{"compound": "rhombohedral Ni-Co-Al compound NiCoAl5", "space_group": "R3m", "method": "AM05", "magnetic moment [μB per atom]": 0.1}
{"compound": "orthorhombic tantalum oxide Ta2O5", "space_group": "Pmmn", "system": "at a pressure of 12 GPa", "lab value": "Ta2O5 (Pmmm) at ambient pressure: volume = 12.73 Å³/atom (diffraction)", "method": "SevenNet-0 (machine-learned potential)", "volume [Å³ per atom]": 13}
{"compound": "SnGe3O8", "space_group": "Immm", "system": "+1.2% uniaxial strain along [010]", "method": "PBE+D3", "hole mass (harmonic mean over directions) [m_e]": 1.364}
{"compound": "trigonal lanthanum scandium oxide LaScO3", "space_group": "P3m1", "method": "LAK", "hole mass (harmonic mean over directions) [m_e]": 1.937}
{"compound": "tetragonal Ho-Co-Ga compound Ho2CoGa10", "space_group": "I4/mmm", "method": "PBE", "lattice constant a [Å]": 4.217, "lattice constant c [Å]": 27.53}
{"compound": "cubic barium titanium tin oxide Ba2TiSnO6", "space_group": "Fm-3m", "system": "biaxial ε∥ = -1.2%, (001) plane", "method": "PET-OMat-S (machine-learned potential)", "remark": "without LO-TO splitting", "highest zone-center phonon [cm⁻¹]": 730}
{"compound": "orthorhombic magnesium nickel oxide MgNi4O6", "space_group": "Cmcm", "method": "PBE+U", "largest spin moment on one atom [μB]": 1.660}
{"compound": "α-SeBr", "system": "at a pressure of 8 GPa", "lab value": "SeBr (Aea2) at ambient pressure: volume = 31.48 Å³/atom (diffraction)", "method": "rev-vdW-DF2", "volume [Å³ per atom]": 22}
{"compound": "rhombohedral lithium cadmium zinc fluoride Li2CdZnF6", "space_group": "R3", "system": "uniaxial strain ε = +0.8% along [11-20]", "method": "WC", "energy relative to the unstrained cell [meV/atom]": 0.168, "uniaxial stress, positive in tension [GPa]": 0.623}
{"compound": "cubic potassium bismuth hafnium oxide KBiHf2O6", "space_group": "Fm-3m", "method": "r2SCAN", "formation energy [eV per atom]": -2.8}
{"compound": "orthorhombic Pb2Zr2N3F3", "space_group": "Pmmm", "method": "LDA", "volume [Å³ per atom]": 14}
{"compound": "monoclinic ordered W0.5Mo0.5Si2", "space_group": "C2/m", "system": "biaxial ε∥ = -1%, (001) plane", "method": "PET-OMAD-S (machine-learned potential)", "energy relative to the unstrained cell [meV/atom]": 4.220, "mean in-plane stress, positive in tension [GPa]": -5.026}
{"compound": "orthorhombic Mn-Fe-Pt-Ni compound MnFePtNi", "space_group": "Pmmm", "system": "uniaxial strain ε = +2.4% along [100]", "method": "PBE", "volume [Å³ per atom]": 13}
{"compound": "monoclinic HfZrAs2P2", "space_group": "Pm", "system": "uniaxial strain ε = -2.4% along [100]", "method": "PBE", "density of states within about 0.4 eV of the Fermi level [states/eV per atom]": 0.186, "energy relative to the unstrained cell [meV/atom]": 5.989, "uniaxial stress, positive in tension [GPa]": -4.339}
{"compound": "orthorhombic ScB3P4", "space_group": "Amm2", "system": "at the lattice parameters of AlB3P4", "method": "GFN1-xTB (tight binding)", "density of states within about 0.4 eV of the Fermi level [states/eV per atom]": 0.678}
{"compound": "trigonal Ag-Cu-Sn compound AgCuSn2", "space_group": "P3m1", "method": "PBE+D3", "density of states within about 0.2 eV of the Fermi level [states/eV per atom]": 0.431}